Computed values

crystal  space group  system  theory  result  observed
GaSb3Se4Te2  R3m  +1.6% biaxial strain in the (0001) plane  HSE06  calculated minimum direct energy gap 0.614 eV  -
scandium niobate  C2/m, no. 12  under biaxial strain of +2.4% in the (001) plane, other dimensions fixed  SCAN+rVV10  calculated minimum direct energy gap 4.178 eV  unstrained ScNbO4 (monoclinic wolframite-type, P2/c): band gap 4.8 eV (powder, UV-vis diffuse reflectance)
CaCd3O4  Pm-3m  -  r2SCAN+D3(BJ)  formation energy per atom -1.80 eV atom⁻¹  -
AuLa2Sb  P4/mmm, no. 123  -  PBEsol  elastic stiffness coefficient c13 53.37 GPa; elastic stiffness coefficient c33 108.8 GPa; elastic stiffness coefficient c44 26.74 GPa; unscreened plasma energy averaged over polarisation directions 3.497 eV; intraband plasma energy for polarisation parallel to the basal plane 3.510 eV; c-axis unscreened plasma energy 3.472 eV  -
MnAu5  P-62m  at 9 GPa  LDA (VWN)  average DOS within approximately ±0.2 eV of the Fermi level 0.446 states/eV per atom; spin polarisation near the Fermi level -31.43 %; maximum local spin moment 3.920 Bohr magnetons  -
Pt2Sn3S8Se2  P3m1, no. 156  ε_[11-20] = -1%, uniaxial  r2SCAN+D3(BJ)  lattice parameter along the a axis 3.641 angstrom; unit-cell parameter c 28.62 angstrom; mass density 5.903 g/cc; mean nearest-neighbor separation 2.509 angstrom; d_min(Pt–first shell) 2.404 angstrom; d_max from Pt to its first coordination shell 2.487 angstrom  -
PtNi5  P-6m2  +1.5% biaxial strain in the (0001) plane, other dimensions held  PBEsol+SOC  net spin moment 0.61 μ_B/atom  -
AlGaPSb  Pmm2, no. 25  +3% biaxial strain parallel to (010)  PET-MAD-S 1.6 (machine-learned potential)  direction-averaged lattice contribution to the thermal conductivity at 300 K 21.81 W/m·K; average lattice thermal conductivity of the isotopically pure crystal at 300 K 22.33 W/m·K  -